| crystal | space group | functional | theoretical band gap [eV] | lab value |
|---|---|---|---|---|
| CuSbTe | Pnma | r2SCAN meta-GGA | 0.0 | - |
| zircon-type BVO | - | HSE06 hybrid DFT | 3.7 | - |
| beryllium nitride | Ia-3 | r2SCAN meta-GGA | 4.0 | Be3N2 (Ia-3): band gap = 3.8 eV (film, ellipsometry) |
| Ca3LaTi4N8 | Cmm2 | r2SCAN meta-GGA | 0.0 | - |